MnHg2S3 (space group I-4m2), +1.5% biaxial strain in the (100) plane, other dimensions held by DFT (PBE) -> net magnetization 0.00 μB per atom
Al1 Ga1 In6 S8 (space group Amm2, orthorhombic), -1.2% isotropic strain within the (010) plane by DFT (r2SCAN) -> longest Ga bond length in the first coordination shell 2.296 Å, relative change in the (010) interplanar spacing 1.430 %
CdZn3S2Te2 (space group Cmm2) by DFT (PBE) -> calculated bandgap energy 0.63 eV
Cu7 In1 O4 (space group C2/m, monoclinic) by optB88-vdW -> me* 0.27 m_e
α-lithia, -0.8% isotropic strain within the (111) plane by DFT (PBEsol) (remark: without LO-TO splitting) -> ω_max(Γ) 546 1/cm; vs measured: unstrained Li2O (antifluorite, Fm-3m): highest zone-centre phonon 520 cm⁻¹ (powder, Raman spectroscopy)
PtSiCSn (space group P3m1), at 6 GPa by DFT (PBE) -> relative change in volume ΔV/V0 -4.833 %
copper gallium telluride (space group R-3m, rhombohedral) by DFT (PBEsol) -> density 7.377 g cm⁻³, average nearest-neighbour interatomic distance 2.763 Å, length of lattice vector a 3.963 Å, unit-cell edge length c 19.28 Å, average Ga-site bond length (6 nearest neighbors) 2.867 Å; vs measured: CuGaTe2 (chalcopyrite, I-42d): density 5.99 g/cm³
alpha-silicon nitride (space group P31c, trigonal), -1% isotropic strain within the (0001) plane by DFT (PBEsol) -> me* 0.68 m_e; vs measured: Si3N4 (amorphous): electron mass 0.5 m_e (film, approximate value)